Simulation summary

At the DFT (r2SCAN) level, purple plague (gold dialuminide) (+0.5% uniaxial deformation along [111]) (remark: without LO-TO splitting) shows a maximum zone-center phonon frequency (no LO-TO splitting) of 263 cm-1. At the PET-OMAD-S (machine-learned potential) level, B2 nickel monoaluminide (Pm-3m, no. 221) (remark: without LO-TO splitting) shows a maximum zone-center phonon frequency (no LO-TO splitting) of 297 cm-1. According to DFT (PBE), Ga4SbAs3 (P-43m, no. 215) (lattice fixed to that of In4SbAs3) (remark: doubtful; without LO-TO splitting) has a maximum zone-center phonon frequency (no LO-TO splitting) of 184 cm-1. At the DFT (PBEsol) level, wurtzite gallium monoarsenide (P6_3mc, no. 186) (biaxial ε_∥ = +1%, (10-10) plane) (remark: without LO-TO splitting) shows a maximum zone-center phonon frequency (no LO-TO splitting) of 260 cm-1. In experiments on GaAs (P63mc), the highest zone-centre phonon is 267 cm⁻¹ (nanostructure, Raman scattering at room temperature). According to MACE-MPA-0 (machine-learned potential), MgZn3O4 (Cm) (+2.4% biaxial strain in the (100) plane) (remark: without LO-TO splitting) has a maximum zone-center phonon frequency (no LO-TO splitting) of 487 cm-1. At the PET-OMat-S (machine-learned potential) level, Cd2BiAsS6 (P-31m, no. 162) (remark: without LO-TO splitting) shows a maximum zone-center phonon frequency (no LO-TO splitting) of 310 cm-1. At the SevenNet-l3i5 (machine-learned potential) level, Li6SbAsO8 (P2) (remark: without LO-TO splitting) shows a maximum zone-center phonon frequency (no LO-TO splitting) of 702 cm-1. At the DFT (PBEsol) level, ZrTa2 (Fd-3m, no. 227) (remark: without LO-TO splitting) shows a maximum zone-center phonon frequency (no LO-TO splitting) of 228 cm-1. According to MACE-MPA-0 (machine-learned potential), Li7TaSe6 (R3, no. 146) (remark: without LO-TO splitting) has a maximum zone-center phonon frequency (no LO-TO splitting) of 372 cm-1. According to DFT-LDA, tungsten(IV) selenide (P4_2/mnm, no. 136) (remark: without LO-TO splitting) has a maximum zone-center phonon frequency (no LO-TO splitting) of 297 cm-1. Experiment gives WSe2 (P63/mmc) a highest zone-centre phonon of 310 cm⁻¹ (resonant Raman scattering). According to DFT (PBEsol), Zr3Ag (Pm-3m, no. 221) (biaxial ε_∥ = -0.5%, (001) plane) (remark: without LO-TO splitting) has a maximum zone-center phonon frequency (no LO-TO splitting) of 200 cm-1. At the DFT (PBEsol) level, half-Heusler TaFeSb (biaxial ε_∥ = -0.5%, (001) plane) (remark: without LO-TO splitting) shows a maximum zone-center phonon frequency (no LO-TO splitting) of 282 cm-1.